| compound | space group | system | functional | remark | result | lab value |
|---|---|---|---|---|---|---|
| 1T-TiS2 | P-3m1 | Pt substituting for Ti, 1 in 9 | DFT-HSE06 | - | computed widest gap near the Fermi level 0.820 eV; computed gap between filled and empty levels 0.820 eV | undoped TiS2 (C6, P-3m1): optical gap = 0.7 eV (298 K, Ti1+xS2, x near 0) |
| Ag2Al (100) | C2/m | slab thickness = 14.8 Å | EAM (force field) | - | surface energy 1.07 J/m2 | - |
| RaB2SnO6 | R-3 | neutral Ra-site vacancy, 40-atom simulation cell | r2SCAN+D3(BJ)-ATM | doubtful: the cell's symmetry or starting geometry may have kept it from a lower structure | computed gap between filled and empty levels 0.000 eV | - |
| Ti2TaNbAl12 | P4/mmm | - | BEEF-vdW | doubtful: it includes the strain energy of another functional's geometry | formation energy -0.40 eV/atom | - |
| TaNb6In | Pm-3 | neutral N in an interstitial position, 32-atom supercell, elemental reference states | DFT-HSE06 | doubtful: it includes the strain energy of another functional's geometry | formation energy -1.44 eV | - |
| La3MoO6 | R-3 | neutral Cu in an interstitial position, 40-atom simulation cell | DFT-r2SCAN | not the ground state; doubtful: two programs disagree under PBEsol | net spin moment of the cell 11 μB | - |
| V3Mo4 (100) | I4/mmm | slab thickness = 4.6 Å | BEEF-vdW | - | work function 4.14 eV | - |
| Au4AgSn | C2/m | - | DFT-PBEsol | - | density of states within about 0.4 eV of the Fermi level 0.269 states/eV per atom | - |
| Sr3Mg2 | P4/mbm | - | r2SCAN+SOC | - | density of states within about 0.4 eV of the Fermi level 0.963 states/eV per atom | - |
| PdNb2S2Se4 | C2/m | 2D form, 2 monolayers | rVV10 | - | computed band gap 0.00 eV | - |
| CdHgZn2Se4 | Pm | - | DFT-HSE06 | - | computed widest gap near the Fermi level 1.213 eV; computed gap between filled and empty levels 1.213 eV | - |
| YZrCo2 | P4/mmm | - | DFT-r2SCAN | doubtful | mean Fermi velocity 5.378 10⁵ m/s | - |
| Mo2OsTe4 | P-1 | - | DFT-HSE06 | - | lattice constant a 7.084 Å; lattice constant b 7.085 Å; lattice constant c 7.186 Å; density 8.281 g/cm³; mean distance to the nearest neighbour 2.663 Å; mean distance from Mo to its 9 nearest neighbours 2.728 Å | - |
| Ru2NiAgAl6 | Amm2 | neutral Ru-site vacancy (next to 9 Al, 1 Ni and 4 Ru), 30-atom supercell, elemental reference states | DFT-r2SCAN | - | formation energy 2.26 eV | - |
| Pt3AuSb8 | R-3 | Si-on-Sb substitution (next to 1 Au, 2 Pt and 1 Sb), 1 out of 16 | DFT-r2SCAN | - | lattice constant a 9.215 Å; lattice constant c 11.27 Å; mean distance from the doped site to its 4 nearest neighbours 2.578 Å; change in volume per atom -2.032 % | - |
| Sc2RuGeSi (010) | C2/m | slab thickness = 4.0 Å | DFT-PBEsol | - | surface energy 2.04 J/m2 | - |
| CaLaInGa (110) | F-43m | slab thickness = 10.7 Å | MVS | - | work function 3.11 eV | - |
| NbSiSb | P4/nmm | - | PET-MAD-S 1.6 (machine-learned potential) | - | formation energy -0.45 eV/atom | - |
| ZrCoSi | P4/nmm | Al-on-Si substitution, 1 out of 8 | DFT (LDA) | doubtful: it includes the strain energy of another functional's geometry | substitution energy 1.42 eV | - |
| Li3CuAgO4 | Cm | - | DFT-PBEsol | - | density of states within about 0.4 eV of the Fermi level 0.344 states/eV per atom; spin polarisation near the Fermi level 21.23 %; largest spin moment on one atom 0.286 μB | - |
| HfAuIn (001) | Cmcm | slab thickness = 6.8 Å | DFT-r2SCAN | - | computed band gap 0.00 eV | - |
| Pb2SnBr6 | R-3m | neutral Sn-site vacancy, 36-atom supercell, elemental reference states | rev-vdW-DF2 | doubtful: it includes the strain energy of another functional's geometry | formation energy 2.23 eV | - |
| RuFeIr4 | Pmmm | neutral Ir-site vacancy (next to 1 Fe, 7 Ir and 4 Ru), 36-atom supercell, elemental reference states | DFT-PBEsol | - | formation energy 2.53 eV | - |
| CaLaCo4P4 | P4/mmm | (101) surface, 7.1 Å film | DFT-r2SCAN | - | density of states within about 0.2 eV of the Fermi level 0.415 states/eV per atom; largest spin moment on one atom 0.000 μB | - |
| TlSe-type InGaTe2 | - | - | DFT-r2SCAN | - | lattice constant a 8.536 Å; lattice constant c 6.785 Å | - |
| Mo3VS4Te4 | Imm2 | neutral Mo-site vacancy (4-fold site), 24-atom supercell, elemental reference states | DFT (LDA) | doubtful: it includes the strain energy of another functional's geometry | formation energy 3.96 eV | - |
| V4Se7S | P3m1 | - | r2SCAN+D3(BJ) | - | density of states within about 0.4 eV of the Fermi level 0.479 states/eV per atom; spin polarisation near the Fermi level 71.11 %; largest spin moment on one atom 1.397 μB | - |
| RuO2 (ruthenium oxide) | C2/m | - | DFT-HSE06 | doubtful: it includes the strain energy of another functional's geometry | formation energy -0.88 eV/atom | RuO2 (tetragonal, P42/mnm): formation enthalpy = -305 kJ/mol, or -1.054 eV/atom (298 K) |
| Hf2Rh2In | P4/mbm | - | DFT-HSE06 | doubtful | density of states within about 0.2 eV of the Fermi level 0.489 states/eV per atom | - |
| Y5Ge6 | Cmmm | Sn substituting for Ge (9-fold site), 1 in 18 | DFT-PBEsol | - | density of states within about 0.4 eV of the Fermi level 0.444 states/eV per atom | - |
| RbScSe2O6 | P63mc | - | DFT-HSE06 | - | computed widest gap near the Fermi level 6.010 eV; computed gap between filled and empty levels 6.010 eV | optical gap = 4.9 eV (298 K, UV-vis diffuse reflectance) |
| MgLa2P2 | P4/mbm | - | SevenNet-l3i5 (machine-learned potential) | - | shear modulus (Hill average) 25.27 GPa; Young's modulus (Hill average) 67.27 GPa; elastic constant C11 86.70 GPa; elastic constant C12 45.01 GPa; elastic constant C13 54.29 GPa; elastic constant C33 134.3 GPa | - |